Task: estimate the DFT (PBE) result for CoAg (space group P-6m2, no. 187) (spins ferromagnetic).
Answer: density of states within about 0.4 eV of the Fermi level 1.046 states/eV per atom, spin polarisation near the Fermi level -71.27 % and largest spin moment on one atom 1.868 μB

Q: What does DFT (PBE) give for Sn2SbNbO6 (space group Amm2, no. 38) (remark: doubtful: it includes the strain energy of another functional's geometry)?
A: The formation energy is -1.60 eV per atom.

Q: What does DFT (r2SCAN) give for Rb2PbSeSO6 (space group R-3m, no. 166) (on the lattice of Rb2CdSeSO6) (remark: doubtful)?
A: The electron effective mass is 4.85 electron masses.

Q: What does DFT (PBEsol) give for BaCaZr2O6 (space group Pmm2, no. 25)?
A: The lowest optical phonon at the zone centre (negative if imaginary) is 84.46 cm⁻¹, the mean electronic relative permittivity is 4.655 and the long-wavelength refractive index (mean over directions) is 2.158.

Task: estimate the DFT (PBE) result for Sc2In2AlGaN6 (space group Pm, no. 6).
Answer: volume 11.3 Å³ per atom

Measurements on BN (P63/mmc) find a Young's modulus of 84.83 GPa (α, ceramic, 298 K, hot-pressed, parallel to pressing direction), a C11 of 811 GPa (hexagonal layered, inelastic x-ray scattering), a C12 of 169 GPa (single crystal, 300 K) and a C33 of 24.5 GPa (hexagonal layered, Brillouin scattering). Measurements on BN (cubic, F-43m) find a shear modulus of 409 GPa.
Task: estimate the GFN1-xTB (tight binding) result for h-BN (space group P63/mmc).
Answer: shear modulus (Hill average) 79.69 GPa, Young's modulus (Hill average) 197.6 GPa, elastic constant C11 843.7 GPa, elastic constant C12 240.0 GPa, elastic constant C13 1.30 GPa and elastic constant C33 10.65 GPa

Q: What does DFT-LDA give for WS2 (space group P63/mmc, no. 194)?
A: The lowest optical phonon at the zone centre (negative if imaginary) is 36.75 cm⁻¹.

Task: estimate the DFT-LDA result for Si3C (space group P-4m2, no. 115) (+3.6% biaxial strain in the (001) plane).
Answer: volume 15.0 Å³ per atom